Calculated properties

Cu3PbS2Se2 [No. 42] was studied in PBEsol, where its V/N equals 20.9 Å^3/atom. Zn7HgS7Se [No. 156] was studied in PBEsol+D3(BJ), where its V/N equals 19.7 Å^3/atom. CoWTaTi [No. 216] was studied in MACE-MPA-0 (machine-learned potential), where its V/N equals 15.2 Å^3/atom. Ta2TiSi3C6 [P3m1] was studied in PET-MAD-S 1.6 (machine-learned potential), where its V/N equals 12.0 Å^3/atom. Within LDA+U, ZnCdPb2O2S2 [No. 156] is found to have a V/N of 19.2 Å^3/atom. Within SOGGA11, AlNi2 [No. 139] is found to have a V/N of 12.4 Å^3/atom. Ni2PtFe2Mn [No. 12] was studied in PET-OMat-S (machine-learned potential), where its V/N equals 12.4 Å^3/atom. RbTaP2O8 [C2/m] was studied in r²SCAN, where its V/N equals 15.8 Å^3/atom. Within MACE-MPA-0 (machine-learned potential), La2SiO2 [No. 139] is found to have a V/N of 21.3 Å^3/atom. In2HfBr2I4 [C2/m] was studied in r²SCAN, where its V/N equals 38.5 Å^3/atom. Measurements on Ni3Sb (Pmmn) at ambient pressure find a volume of 13.02 Å³/atom (diffraction). Ni3Sb [P63/mmc] (at 10 GPa) was studied in PBEsol, where its V/N equals 11.9 Å^3/atom. Within PET-OMAD-S (machine-learned potential), spinel ZnGa2O4 [Fd-3m] is found to have a V/N of 10.4 Å^3/atom. Within LDA, RbBrCl2 [No. 166] (-1% biaxial strain in the (0001) plane) is found to have a V/N of 26.7 Å^3/atom. NaBiSTe [R3m] was studied in r²SCAN, where its V/N equals 28.2 Å^3/atom. Rh2NiCuAl4 [Amm2] was studied in HSE06, where its V/N equals 12.8 Å^3/atom. OF2 [No. 62] (at 6 GPa) was studied in r2SCAN+D3(BJ) (remark: doubtful), where its V/N equals 10.3 Å^3/atom. Measurements on GdAg2In (Fm-3m) find a volume of 21.12 Å³/atom (diffraction). Within PBEsol, GdAg2In [P4/mmm] (P4/mmm order with 67% unlike pairs) is found to have a V/N of 21.4 Å^3/atom. As measured, YbAg2 (Imma) has a volume of 22.93 Å³/atom (diffraction). YbAg2 [Fd-3m] was studied in r2SCAN-L, where its V/N equals 21.6 Å^3/atom. Ag6ZnGa [P-6m2] was studied in CHGNet 0.3.0 (machine-learned potential), where its V/N equals 17.4 Å^3/atom. Ga4Pd3AuSr2 [No. 115] was studied in PET-OMat-S (machine-learned potential), where its V/N equals 21.0 Å^3/atom. Co3Ag2Cu2 [C2/m] was studied in PBEsol, where its V/N equals 12.6 Å^3/atom. Within r²SCAN, LuMg5 [No. 123] is found to have a V/N of 23.4 Å^3/atom. Within LDA, CdBa3O4 [No. 65] is found to have a V/N of 18.3 Å^3/atom. Within PBEsol, ZnIr2Fe [No. 123] (+2% biaxial strain in the (001) plane) is found to have a V/N of 13.3 Å^3/atom.